Simulation summary

Compound  Space group  Case  experimental value  Functional  Remark  Result
rhombohedral TiBi2SrO6  R3  -  -  MACE-MPA-0 (machine-learned potential)  -  formation energy -2.25 eV/atom
monoclinic CdAu2SiS3Te  Cm  -  -  PET-MAD-S 1.6 (machine-learned potential)  -  bulk modulus 36 GPa
Zr3Ti3C2N4  Pmm2  +2.4% uniaxial strain along [010], other dimensions held  -  DFT-r2SCAN  -  mean distance to the nearest neighbour 2.194 Å; shortest distance from N to its first shell of neighbours 2.147 Å; longest distance from N to its first shell of neighbours 2.299 Å
tetragonal CrRe4Si3  I4/mcm  -  -  SG4  -  density of states within about 0.4 eV of the Fermi level 0.784 states/eV per atom
orthorhombic CN6O  Pnma  +2.25% biaxial strain in the (001) plane  -  r2SCAN+D3(BJ)  doubtful  electron effective mass 3.18 m_e
tetragonal HgPd2MgSr  I-4m2  -  -  TM  -  volume 22.0 Å³/atom
rhombohedral AlFe4VSi2  R-3m  R-3m order with 50% unlike pairs  -  vdW-DF2  -  density of states within about 0.4 eV of the Fermi level 0.470 states/eV per atom
matlockite-type PbFBr  -  -  -  rVV10  -  bulk modulus 48 GPa
tetragonal PtCo3  I4/mmm  -4.5% uniaxial strain along [001], other dimensions held  -  PBEsol+DMFT  -  largest lasting moment of a d shell in the paramagnet 0.755 μB; largest instantaneous moment of a d shell 1.616 μB; mass enhancement of the quasiparticles 2.082
orthorhombic CFN  Pmmn  at 1.5 GPa  -  TASK  -  calculated band gap 7.52 eV
Ni3AgIn5  I-4m2  -  -  DFT-r2SCAN  -  density 8.260 g/cm³; mean distance to the nearest neighbour 2.626 Å; lattice constant a 4.330 Å; lattice constant c 18.40 Å; mean distance from the Ni site to its 8 nearest neighbours 2.653 Å
tetragonal Mo3HfN2  P4mm  -  -  optB86b-vdW  doubtful: it includes the strain energy of another functional's geometry  formation energy -0.83 eV/atom
triclinic C4N5S3  P-1  +2% biaxial strain in the (100) plane  unstrained C4N5S3 (P-1): volume = 14.26 Å³/atom (293 K, diffraction)  r2SCAN+D3(BJ)  -  volume 13.8 Å³/atom
monoclinic In4La3Ge2  C2/m  +3% biaxial strain in the (001) plane  -  DFT-HSE06  -  volume 29.1 Å³/atom
monoclinic Sn2ZnO5  C2/c  on the lattice of ZnGe2O5  -  DFT-PBEsol  -  hole mass (harmonic mean over directions) 1.267 m_e
tetragonal CoLaSi  P4/nmm  -  -  DFT-PBEsol  -  density of states within about 0.2 eV of the Fermi level 0.515 states/eV per atom; spin polarisation near the Fermi level 35.58 %; largest spin moment on one atom 0.365 μB
PtTe  P42/m  -  -  AM05  -  density of states within about 0.4 eV of the Fermi level 0.278 states/eV per atom
orthorhombic PtFeMnTi  Pmmm  -2.4% uniaxial strain along [001]  -  AM05  -  density of states within about 0.2 eV of the Fermi level 0.945 states/eV per atom; mean Fermi velocity 2.540 10⁵ m/s; spin polarisation near the Fermi level -28.58 %; largest spin moment on one atom 2.784 μB
PdCu2Al3  P4/mmm  -  -  HSE12  -  calculated band gap 0.00 eV
V3Mo2Cr4  P-3m1  -  -  r2SCAN+rVV10  -  density of states within about 0.2 eV of the Fermi level 0.529 states/eV per atom
hexagonal PdMn5  P-62m  -  -  SevenNet-l3i5 (machine-learned potential)  -  bulk modulus 279 GPa
rhombohedral Hg2Cd5Se7  R3m  -  -  PET-MAD-S 1.6 (machine-learned potential)  -  elastic constant C44 12.58 GPa; Poisson's ratio (Hill average) 0.362; longitudinal speed of sound in a polycrystal 3.292 km/s; transverse speed of sound in a polycrystal 1.531 km/s; elastic Debye temperature 166.9 K
CsNaInBi  R3m  -  -  DFT-PBEsol  -  volume 40.4 Å³/atom
tetragonal AgHBr2  I4/mcm  -  -  DFT-PBEsol  -  volume 19.5 Å³/atom
monoclinic TiZrMg2N4  P2/m  -  -  r2SCANh  -  calculated smallest direct gap 1.527 eV
orthorhombic Ru2BaGe2  Fddd  +3% biaxial strain in the (010) plane  -  DFT-r2SCAN  -  lattice constant a 6.672 Å; lattice constant b 10.33 Å; lattice constant c 13.00 Å; density 7.188 g/cm³; mean distance to the nearest neighbour 2.625 Å; shortest distance from Ba to its first shell of neighbours 3.360 Å
hexagonal Al2Ta  P6422  -  -  DFT-PBEsol  -  volume 16.5 Å³/atom
trigonal MoCrCN  P3m1  +2% biaxial strain in the (0001) plane  -  DFT-PBEsol  -  density of states within about 0.2 eV of the Fermi level 0.514 states/eV per atom; mean Fermi velocity 3.918 10⁵ m/s; energy relative to the unstrained cell 15.55 meV/atom; mean in-plane stress, positive in tension 13.48 GPa
trigonal Co2Ir5SiGe3  P3m1  -  -  DFT-r2SCAN  -  density of states within about 0.4 eV of the Fermi level 0.637 states/eV per atom
orthorhombic CSe2  Cmce  at 3 GPa  -  rVV10  -  volume 23.3 Å³/atom
orthorhombic Be4CdS3Te2  Imm2  +1.12% shear strain between [001] and [100]  -  DFT-PBEsol  -  hole mass (harmonic mean over directions) 0.433 m_e; energy relative to the unstrained cell 0.352 meV/atom; shear stress 0.530 GPa
tetragonal SnGe4SiN8  I-4  -  -  PET-OMat-S (machine-learned potential)  without LO-TO splitting  highest zone-center phonon 828 cm-1